Simulation summary

- α-quartz silicon dioxide (P3_221): DFT-PBEsol energy relative to anatase -125.1 meV atom⁻¹
- InAlYN3 (P3m1): PBE+rVV10L hole effective mass (harmonic mean over directions) 0.672 m_0
- TaNb3N4 (Pm-3m), with the lattice vectors of Nb3VN4: revPBE (remark: doubtful) DOS near EF (about ±0.2 eV) 0.399 states/eV per atom
- PdPt3GeSi3 (Pm), -0.5% (010) biaxial strain: DFT-r2SCAN longest center-to-vertex distance in the Pd coordination polyhedron 2.990 Å, lattice strain Δd/d0 of the (010) planes 0.546 %
- ZrSiO4 (zirconium orthosilicate) (F-43m): DFT-PBE calculated smallest direct gap 5.219 eV
- GeTiCSn (Pmm2): LAK DOS near EF (about ±0.2 eV) 0.557 states/eV per atom, average Fermi velocity 4.162 10⁵ m/s
- SnSSe, two-dimensional structure, with the lattice vectors of WSSe: DFT-PBE DOS near EF (about ±0.2 eV) 0.634 states/eV per atom
- cuprite-type argentous oxide: DFT-r2SCAN (remark: without LO-TO splitting) highest-frequency Γ mode without LO–TO splitting 550 cm^-1 [observed: highest zone-centre phonon = 540 cm⁻¹ (powder, 300 K, far-infrared absorption)]
- wurtzite indium(III) antimonide, uniaxial strain ε = +0.8% along [1-100]: DFT-PBE mean atomic volume 36.2 Å3/atom [observed: unstrained InSb (F-43m): volume = 33.85 Å³/atom (diffraction)]
- ZrSiTe (zirconium silicon telluride) (P4/nmm): DFT-PBE E_f -0.81 eV atom⁻¹
- CuBr (cuprous bromide), two-dimensional structure, with the lattice vectors of CuI: PET-OMat-S (machine-learned potential) (remark: without LO-TO splitting) highest-frequency Γ mode without LO–TO splitting 168 cm^-1
- Mo2WTaN2 (P2_1/m): SevenNet-0 (machine-learned potential) G_VRH 72.61 GPa, Young's modulus E in the Hill approximation 199.5 GPa
- cubic calcium manganate, 5 GPa: DFT-PBEsol calculated band gap 0.56 eV [observed: CaMnO3 (Pnma) at ambient pressure: band gap = 1.55 eV (onset of optical conductivity)]
- Al2GaScN4 (P4mm), uniaxial strain ε = -2% along [100]: DFT-PBE c-axis length 8.505 Å, mass density 4.881 g/cm^3, mean nearest-neighbour distance 2.031 Å, shortest Ga–neighbor distance in the first coordination shell 2.060 Å, longest center-to-vertex distance in the Ga coordination polyhedron 2.342 Å, ⟨ε⊥⟩ 0.395 %
- AlGaInSb3 (Cm): PBEsol+D3(BJ) calculated smallest direct gap 0.247 eV
- SnGe3Br8 (P-6m2): rev-vdW-DF2 mean atomic volume 32.8 Å3/atom